r2SCAN+rVV10 run on RbKAgI3 [P21/m] finished: volume = 41.5 Å³/atom
r2SCAN+rVV10 run on FrRb2Au3P2 [R-3m] finished: volume = 29.2 Å³/atom
r2SCAN+U+rVV10 run on RbBiNiBr6 [P312] finished: volume = 35.2 Å³/atom
r2SCAN+U run on Ba2VO3F [Pmmn] finished: volume = 15.9 Å³/atom
r2SCAN meta-GGA run on Ba2Zn2Sn [Cmmm] finished: volume = 31.2 Å³/atom
r2SCAN+rVV10 run on C12H12CdO6 [C2221] finished: volume = 9.5 Å³/atom
r2SCAN meta-GGA run on Na2Zn(CO3)2 [R-3] finished: volume = 10.4 Å³/atom
r2SCAN meta-GGA run on CoGaRhS4 [P4122] finished: volume = 17.0 Å³/atom
r2SCAN meta-GGA run on SrZrTaIr2 [I-4m2] finished: volume = 22.1 Å³/atom
r2SCAN meta-GGA run on BaAg4Sb2 [P42/mnm] finished: volume = 24.3 Å³/atom
r2SCAN+rVV10 run on CsScCl4 [Pbcn] finished: volume = 35.7 Å³/atom
r2SCAN meta-GGA run on Li2AgZnF6 [P1] finished: volume = 11.3 Å³/atom
r2SCAN meta-GGA run on WFeNi2 [I4/mmm] finished: volume = 11.9 Å³/atom
r2SCAN meta-GGA run on Hf2FeCoIr2Ga2 [P-4m2] finished: volume = 14.8 Å³/atom
r2SCAN meta-GGA run on La2Ni4Cu5 [Fmmm] finished: volume = 15.6 Å³/atom
r2SCAN meta-GGA run on Cs3SiF7 [P4/mbm] finished: volume = 19.1 Å³/atom; vs lab value: volume = 19.35 Å³/atom (diffraction)